First-principles data

HSE06 run on As₂BGa₂P (Imm2, #44) finished: a-axis lattice constant = 3.688 Å, b = 11.24 Å, cell length c = 5.364 Å, volumetric mass density = 4.945 g cm⁻³, average nearest-neighbour interatomic distance = 2.181 Å, smallest first-neighbour distance of boron = 2.081 Å
r2SCAN run on N₄Nb₃Ta (Pmm2, #25) finished: a-axis lattice constant = 2.965 Å, b = 5.592 Å, cell length c = 5.139 Å, volumetric mass density = 10.05 g cm⁻³, average nearest-neighbour interatomic distance = 2.204 Å
HSE06 run on Al₄As₅In₂Sb (P3m1, #156), +0.5% (0001) biaxial strain finished: a-axis lattice constant = 4.180 Å, cell length c = 20.52 Å, volumetric mass density = 4.459 g cm⁻³, average nearest-neighbour interatomic distance = 2.514 Å, smallest first-neighbour distance of arsenic = 2.459 Å, maximum first-shell As–neighbour separation r_max = 2.648 Å
r2SCAN run on Hf3Mn2Ag (P4/mmm), at 10 GPa finished: a-axis lattice constant = 3.099 Å, cell length c = 9.944 Å, volumetric mass density = 13.10 g cm⁻³, average nearest-neighbour interatomic distance = 2.682 Å, smallest first-neighbour distance of hafnium = 2.611 Å, maximum first-shell Hf–neighbour separation r_max = 3.099 Å
r2SCAN run on Hf₂OSn (Fdd2, #43) finished: a-axis lattice constant = 5.722 Å, b = 9.625 Å, cell length c = 10.57 Å, volumetric mass density = 11.22 g cm⁻³, average nearest-neighbour interatomic distance = 2.337 Å, smallest first-neighbour distance of tin = 3.081 Å
PBEsol run on IrCo3Ni (Imm2), -2% biaxial strain in the (010) plane finished: a-axis lattice constant = 2.502 Å, b = 3.579 Å, cell length c = 12.22 Å, volumetric mass density = 12.97 g cm⁻³, average nearest-neighbour interatomic distance = 2.377 Å, smallest first-neighbour distance of nickel = 2.339 Å
PBEsol run on CCrN₂V₂ (Fmmm, #69) finished: a-axis lattice constant = 4.065 Å, b = 4.068 Å, cell length c = 12.35 Å, volumetric mass density = 6.309 g cm⁻³, average nearest-neighbour interatomic distance = 1.977 Å, smallest first-neighbour distance of vanadium = 1.919 Å
r2SCAN run on C₂SiTa (P3m1, #156), -0.8% (0001) biaxial strain finished: a-axis lattice constant = 3.197 Å, cell length c = 27.47 Å, volumetric mass density = 7.960 g cm⁻³, average nearest-neighbour interatomic distance = 1.955 Å, smallest first-neighbour distance of tantalum = 2.030 Å, maximum first-shell Ta–neighbour separation r_max = 2.214 Å
HSE06+D3 run on PtS₃Se₃Sn₂ (P3m1, #156), P = 1.5 GPa finished: a-axis lattice constant = 3.673 Å, cell length c = 16.90 Å, volumetric mass density = 6.439 g cm⁻³, average nearest-neighbour interatomic distance = 2.540 Å, smallest first-neighbour distance of platinum = 2.413 Å, maximum first-shell Pt–neighbour separation r_max = 2.474 Å
r2SCAN run on Mo₅Ta₂ (R3̄m, #166), +2% (101̄0) biaxial strain finished: a-axis lattice constant = 4.471 Å, cell length c = 19.81 Å, volumetric mass density = 12.00 g cm⁻³, average nearest-neighbour interatomic distance = 2.702 Å, smallest first-neighbour distance of tantalum = 2.719 Å, maximum first-shell Ta–neighbour separation r_max = 3.221 Å
PBEsol run on Cu₂In₅ (C2/m, #12) finished: a-axis lattice constant = 5.587 Å, b = 3.339 Å, cell length c = 15.97 Å, volumetric mass density = 7.923 g cm⁻³, average nearest-neighbour interatomic distance = 2.852 Å, β angle of the conventional unit cell = 99.43 °
PBEsol run on CrN₅Zr₄ (R3̄m, #166), uniaxial strain ∥ [0001]: +1.2% finished: a-axis lattice constant = 3.172 Å, cell length c = 38.38 Å, volumetric mass density = 7.253 g cm⁻³, average nearest-neighbour interatomic distance = 2.217 Å, smallest first-neighbour distance of nitrogen = 2.115 Å, maximum first-shell N–neighbour separation r_max = 2.286 Å
r2SCAN run on VNb2WSi4 (Pmmm), at 12 GPa finished: a-axis lattice constant = 3.333 Å, b = 4.400 Å, cell length c = 7.517 Å, volumetric mass density = 8.027 g cm⁻³, average nearest-neighbour interatomic distance = 2.485 Å, average W-site bond length (12 nearest neighbors) = 2.689 Å
r2SCAN run on CaRhO3 (Cmcm) finished: a-axis lattice constant = 3.114 Å, b = 9.815 Å, cell length c = 7.296 Å, volumetric mass density = 5.689 g cm⁻³, average nearest-neighbour interatomic distance = 2.062 Å; vs expt.: a = 3.101, b = 9.855, c = 7.264 Å (powder X-ray diffraction, on the paper's own axes)
HSE06 run on Nb2Co2SiGe (P-4m2), +1.2% uniaxial strain along [001] finished: a-axis lattice constant = 3.947 Å, cell length c = 5.667 Å, volumetric mass density = 7.604 g cm⁻³, average nearest-neighbour interatomic distance = 2.424 Å, smallest first-neighbour distance of cobalt = 2.414 Å, maximum first-shell Co–neighbour separation r_max = 2.446 Å
r2SCAN run on AuPt₉Sn₂ (P4/mmm, #123) finished: a-axis lattice constant = 4.002 Å, cell length c = 12.09 Å, volumetric mass density = 18.78 g cm⁻³, average nearest-neighbour interatomic distance = 2.804 Å, smallest first-neighbour distance of tin = 2.786 Å, maximum first-shell Sn–neighbour separation r_max = 2.886 Å